First-principles data

With rev-vdW-DF2, we obtain for hexagonal Li2CuP (lithium copper phosphide) [P63/mmc] a volume of 13.4 Å³ per atom. Experimentally, it has a volume of 13.67 Å³/atom (150 K, diffraction).